DFT results

According to r2SCAN+rVV10, a (101)-oriented surface of Mg$_{5}$Bi$_{2}$Te$_{2}$ in P4$_{2}$/nmc, No. 137 (remark: may be polar) has a surface formation energy of 0.55 J m⁻².

According to r2SCAN, a (331)-oriented surface of Li$_{2}$AuAl in F$\bar{4}$3m, No. 216 has a surface formation energy of 0.93 J m⁻².

At the r2SCAN level, RuOF$_{2}$ in Cmmm, No. 65 shows a maximum local magnetic moment of 0.58 μ_B, a J$_{s}$ of 0.00 T and a min(E$_{non}$-FM) − E$_{FM}$ of -70 meV per magnetic atom.

At the r2SCAN+U level, Cu2TiO3 in C2/m shows a crystallographic density D$_{x}$ of 5.36 g/cm³ and a decomposition energy (negative if stable) of 79 meV/atom.

According to r2SCAN, a (061)-oriented surface of ScGe$_{2}$ in Cmcm, No. 63 (remark: perhaps lowered by a distortion) has a surface formation energy of 1.18 J m⁻².

According to r2SCAN, ScRu$_{2}$Sn in Fm$\bar{3}$m, No. 225 has a magnetic moment of 0.00 μ_B/atom.

According to r2SCAN, ScAl$_{3}$O$_{6}$ in Pna2$_{1}$, No. 33 has an atomic volume of 9.8 Å³ per atom.

According to r2SCAN, Gd$_{12}$Al$_{17}$Si$_{3}$O$_{45}$N$_{3}$ in P1, No. 1 has a crystallographic density D$_{x}$ of 6.00 g/cm³, a decomposition energy (negative if stable) of 26 meV/atom and a cohesion energy of 6.67 eV per atom.

According to r2SCAN, Ba$_{4}$Ti$_{6}$O$_{13}$N in Fmm2, No. 42 has a bulk modulus K of 143 GPa.

According to r2SCAN, Rb3AlO3 in C2/m has an elastic shear modulus of 14 GPa and a modulus of elasticity of 37 GPa.

At the py-sc-fermi, on r2SCAN's energies with HSE06's band edges level, Mg$_{3}$ZnO$_{4}$ in Pm$\bar{3}$m, No. 221 (put: acceptor, on: cation, density: 19, kelvin: 700, level: hse06-edges) shows a log10 of the free hole concentration in cm⁻³ at 700 K of 19.0 and an E$_{F}$ − E$_{VBM}$ (T = 700 K) of 0.30 eV.

According to a hybrid's calculation of manganese's light (HSE06 ΔSCF on r2SCAN+U's structure, scaled to measurement), Mg4ZnO5 in C2/m has a Mn²⁺ emission energy of 1.66 eV.